Simulation summary

Zn2CuNb [P4/mmm, #123] by DFT (PBEsol) -> wavenumber of the lowest-lying optical phonon at the Brillouin zone centre (negative if imaginary) 133.4 cm^-1, basal-plane resistivity due to electron-phonon scattering at 300 K 7.631 μΩ·cm, phonon contribution to the c-axis resistivity at 300 K 15.42 μΩ·cm, λ_e-ph 0.290, electronic MFP λ_e (T = 300 K) 11.84 nm
Cu2MgAu [P4/mmm, #123] by DFT-LDA -> mean atomic volume 13.7 Å³ per atom
In2MgGeN4 [Pm, #6] by r2SCAN meta-GGA -> CBM effective mass 0.12 m₀
Fe6Mo2CrSi3 [Immm, #71] by SevenNet-0 (machine-learned potential) (remark: doubtful: it relaxed to a cell whose proportions differ from the given one's by over 8%) -> wavenumber of the lowest-lying optical phonon at the Brillouin zone centre (negative if imaginary) 81.63 cm^-1
wurtzite cadmium monosulfide [P63mc, #186], uniaxial strain ε = +2% along [0001] by r2SCAN meta-GGA (remark: without LO-TO splitting) -> maximum zone-center phonon frequency (no LO-TO splitting) 292 cm^-1; vs measured: CdS (F-43m): highest zone-centre phonon = 246 cm⁻¹ (film, 4.1 nm, 100 K, in situ resonant Raman)
Ta2Zn3O8 [Cmce, #64] by r²SCAN+D3(BJ)-ATM -> CBM effective mass 0.47 m₀
Bi3AuNi [P21/m, #11], sheared by +6.75% between the [010] and [001] axes by r2SCAN meta-GGA -> nearest-neighbor distance averaged over all atoms 2.734 Å, min. Ni–1NN distance 2.600 Å, longest Ni bond length in the first coordination shell 2.856 Å
Hf4SnC2Se [P-6m2] by r2SCAN meta-GGA -> resistivity ρ at 300 K 20.9 μΩ·cm
Ni2CoMgC [P4/mmm, #123] by MVS -> mean density of states in a window of roughly ±0.2 eV centred on E_F 0.701 states/eV per atom
AlIn3S6 [Cm, #8], sheared by +3.6% between the [100] and [010] axes by rVV10 (remark: doubtful: the cells may differ in a second way, such as a distortion that only some of them made, so their differences needn't come from the stated change) -> E(ε) − E(0) 0.583 meV per atom, τ 0.794 GPa
SnBa3S4 [Pmm2, #25], 6 GPa by r2SCAN meta-GGA -> ε_s 15.6
RhTeS2 [C2/m, #12] by HISS -> shear sound speed (polycrystalline) 1.607 km s⁻¹, Debye temperature from elastic constants 198.0 K
Al3Ir4W [P4/mmm, #123], constrained to the WCu4Al3 lattice by DFT-LDA -> mean density of states in a window of roughly ±0.2 eV centred on E_F 0.291 states/eV per atom
Rb2K2SSe [P4mm, #99] by DFT (PBEsol) -> mean atomic volume 35.2 Å³ per atom
AlB2PAs2 [Imm2, #44], uniaxial strain ε = +2.4% along [010] by PET-OMat-S (machine-learned potential) -> wavenumber of the lowest-lying optical phonon at the Brillouin zone centre (negative if imaginary) 160.4 cm^-1, mean κ_lat (T = 300 K) 95.71 W/m·K, κ_l,avg (300 K, no isotope scattering) 96.74 W/m·K
MgGe2I6 [C2/m, #12] by PBEsol+SOC -> theoretical minimum direct band gap 2.149 eV
GaNiPd2 [P4/mmm, #123] by r2SCAN meta-GGA -> polycrystalline longitudinal sound velocity 5.041 km s⁻¹, shear sound speed (polycrystalline) 2.471 km s⁻¹, Debye temperature from elastic constants 346.7 K
ZrAg3NaS4 [P-43m, #215] by AK13 (remark: doubtful) -> CBM effective mass 4.27 m₀
Pb3CdRh2 [Fmmm, #69] by PET-MAD-S 1.6 (machine-learned potential) -> wavenumber of the lowest-lying optical phonon at the Brillouin zone centre (negative if imaginary) -41.37 cm^-1
HfTiS2Se2 [P-3m1, #164], 6 GPa by SG4 -> mean density of states in a window of roughly ±0.2 eV centred on E_F 0.213 states/eV per atom
Ag3As11 [Cm, #8], under biaxial strain of +2% in the (001) plane by DFT (PBEsol) -> wavenumber of the lowest-lying optical phonon at the Brillouin zone centre (negative if imaginary) 37.82 cm^-1
AuPtCa2P2 [P-6m2, #187], under biaxial strain of +3% in the (001) plane by HSE06 hybrid DFT (remark: without LO-TO splitting) -> maximum zone-center phonon frequency (no LO-TO splitting) 302 cm^-1
GaRhRuHf [F-43m, #216] by TPSS -> ΔE_f -0.86 eV/atom
K3Ag3Sb2 [R-3m] by PET-OMat-S+D3(BJ) (machine-learned potential) -> ΔE_f -0.30 eV/atom
Sn2Pb2SeSTe2 [Pm, #6] by PET-MAD-S 1.6 (machine-learned potential) -> mean atomic volume 31.1 Å³ per atom
CaNaSb [F-43m, #216] by r²SCAN50 -> theoretical minimum direct band gap 4.399 eV
PbNb5 [Cmmm, #65] by r2SCAN meta-GGA -> crystal density 9.851 g/cm3, nearest-neighbor distance averaged over all atoms 2.845 Å, a 4.678 Å, unit-cell edge length b 13.83 Å, lattice constant c 3.500 Å, mean Pb-site bond distance (CN = 14) 3.122 Å
TeSO6 [R-3, #148] by PET-MAD-S 1.6 (machine-learned potential) -> Voigt–Reuss–Hill shear modulus 157.8 GPa, Hill Young's modulus E_H 356.1 GPa, stiffness matrix element C11 331.2 GPa, stiffness matrix element C12 -6.15 GPa, stiffness matrix element C13 107.1 GPa, stiffness matrix element C33 412.2 GPa
CdMgSSe [Pmc21, #26] by r²SCAN+D3(BJ) -> theoretical VBM–CBM gap 2.43 eV
diamond cubic elemental silicon by DFT (PBEsol) -> mean κ_lat (T = 300 K) 130.7 W/m·K, κ_l,avg (300 K, no isotope scattering) 137.0 W/m·K; vs measured: thermal conductivity = 150 W/(m K) (diamond cubic, 300 K)
CsRbLi2HfSe4 [P2] by PET-MAD-S 1.6 (machine-learned potential) -> Debye temperature from elastic constants 162.4 K
TaNb3Mo2C3 [P3m1] by r2SCAN meta-GGA -> crystal density 9.407 g/cm3, nearest-neighbor distance averaged over all atoms 2.159 Å, a 3.110 Å, lattice constant c 14.49 Å, mean Mo-site bond distance (CN = 3) 2.127 Å